DFT results

Calculations on monoclinic Pb5SnTe6 in C2/m, No. 12 (biaxial ε∥ = +2.25%, (100) plane) with r²SCAN+rVV10 yield an average volume per atom of 34.5 Å³ per atom.
Calculations on triclinic ZrAuGaSn in P-1, No. 2 with MS-PBEl yield a near-Fermi-level density of states (DOS, window half-width ≈ 0.4 eV) of 0.426 states/eV per atom.
With LDA, we obtain for tetragonal Ca2RuN2 in I4/mmm, No. 139 (remark: doubtful) a near-Fermi-level density of states (DOS, window half-width ≈ 0.2 eV) of 0.577 states/eV per atom.
Calculations on LiRhF6 in R-3 with r²SCAN+D3(BJ)-ATM yield a near-Fermi-level density of states (DOS, window half-width ≈ 0.2 eV) of 0.634 states/eV per atom, a spin polarization P close to the Fermi level of -100 % and a maximum local spin moment of 1.077 μ_B.
With LDA, we obtain for orthorhombic Sc2HfN in Immm, No. 71 (biaxial ε∥ = -2.4%, (001) plane) a near-Fermi-level density of states (DOS, window half-width ≈ 0.2 eV) of 0.805 states/eV per atom and an average Fermi velocity of 2.896 10⁵ m/s.
Calculations on rhombohedral ordered Al0.8Ga0.2P0.2As0.8 in R3m, No. 160 with PET-MAD-S 1.6 (machine-learned potential) (remark: without LO-TO splitting) yield a highest optical phonon frequency at Γ of 412 1/cm.
With MS2, we obtain for cubic MgZrIrIn in F-43m, No. 216 (-1.5% [110] uniaxial strain) an average volume per atom of 17.6 Å³ per atom.
With r²SCAN, we obtain for rhombohedral Ag2CaPbBr6 in R3, No. 146 a static dielectric constant of 11.4.
With PBEsol, we obtain for tetragonal Sc2MnAuC in P4/mmm, No. 123 (under 4 GPa) (remark: not the ground state; without LO-TO splitting) a highest optical phonon frequency at Γ of 807 1/cm.
With HISS, we obtain for tetragonal BaGa2Te4 in P4/nbm, No. 125 a bulk modulus K of 24 GPa.
Calculations on triclinic LiOsCl6 in P-1, No. 2 with HSE06 yield a calculated bandgap of 1.82 eV.
Calculations on BeZnSTe in R3m with mBEEF yield an average volume per atom of 21.3 Å³ per atom.
Calculations on Cs3KSe2 in P-4m2 with HSE06 yield a calculated smallest valence-to-conduction band gap at the same k-point of 2.652 eV.
With PBEsol+D3, we obtain for orthorhombic Cs2Se in Fdd2, No. 43 an average volume per atom of 45.0 Å³ per atom.
Experimentally, Bi2Te3 (R-3m) has a volume of 33.87 Å³/atom (diffraction). With r²SCAN+D4, we obtain for rhombohedral Bi2Te3 in R-3m, No. 166 an average volume per atom of 35.3 Å³ per atom.
Calculations on tetragonal TaAu5 in P4/mmm, No. 123 with rMS-RPBEl yield an average volume per atom of 17.1 Å³ per atom.
Calculations on In5PAs4 in I-4 with PET-OMAD-S (machine-learned potential) yield a bulk modulus K of 55 GPa.
With HSE06+D3, we obtain for monoclinic InBr2Cl in C2, No. 5 a calculated bandgap of 4.02 eV.
Calculations on trigonal Pb2CdI6 in P-31m, No. 162 (under 6 GPa) with rVV10 yield a lowest zone-centre optic mode frequency (negative when imaginary) of 10.34 1/cm.
Calculations on RbNaOsO4 in I-4 with PBEsol (remark: without LO-TO splitting) yield a highest optical phonon frequency at Γ of 889 1/cm.
With MACE-MPA-0 (machine-learned potential), we obtain for trigonal Al2Tl2OSe3 in P3m1, No. 156 an average volume per atom of 21.3 Å³ per atom.
With HSE12s, we obtain for orthorhombic ordered Pd3In1.5Ga0.5Hf in Cmmm, No. 65 a calculated bandgap of 0.00 eV.
Calculations on Ruddlesden-Popper Rb2CdCl4 with r²SCAN yield an E_f of -1.90 eV/atom.
With HSE06, we obtain for hexagonal CuYGe in P63mc, No. 186 (cell parameters taken from CuYSn) a calculated bandgap of 0.00 eV.
With WC, we obtain for orthorhombic Zr2TiPd3Zn6 in Imm2, No. 44 a near-Fermi-level density of states (DOS, window half-width ≈ 0.4 eV) of 0.442 states/eV per atom and a ΔH_mix relative to TiPdZn2 (F-43m) and ZrPdZn2 (F-43m) of 1.942 meV/atom.
Calculations on tetragonal Ni2InAuSn2 in P-4m2, No. 115 (cell parameters taken from Cu2InAuSn2) with HISS yield a lowest zone-centre optic mode frequency (negative when imaginary) of 57.01 1/cm.
Calculations on tetragonal Ag2CdSiTe4 in I-42m, No. 121 with PBEsol (remark: doubtful: the gap is so narrow that the bands may be inverted) yield an electron band mass of 0.04 m_e.
With HISS, we obtain for tetragonal Sc4BiSb3Se4 in I4mm, No. 107 an average volume per atom of 24.3 Å³ per atom.
Calculations on rhombohedral AuMnS2 in R-3m, No. 166 with LDA yield an average volume per atom of 16.0 Å³ per atom.
Calculations on rhombohedral ZnSnF6 in R-3, No. 148 (biaxial ε∥ = -1.5%, (0001) plane) with PET-OMat-S (machine-learned potential) yield an E_strain of 0.548 meV/atom and an avg. in-plane stress (+ = tension) of -0.407 GPa.
With HSE06, we obtain for orthorhombic Ga3AlAsBi3 in Pmm2, No. 25 (cell parameters taken from Ga3AlAsSb3) a near-Fermi-level density of states (DOS, window half-width ≈ 0.2 eV) of 0.008 states/eV per atom.
With PBEsol, we obtain for tetragonal Ba3Hf2O7 in I4/mmm, No. 139 (biaxial ε∥ = -0.75%, (100) plane) a lowest zone-centre optic mode frequency (negative when imaginary) of 61.57 1/cm, an average electronic part of the relative permittivity of 4.579 and a direction-averaged n(0) of 2.140.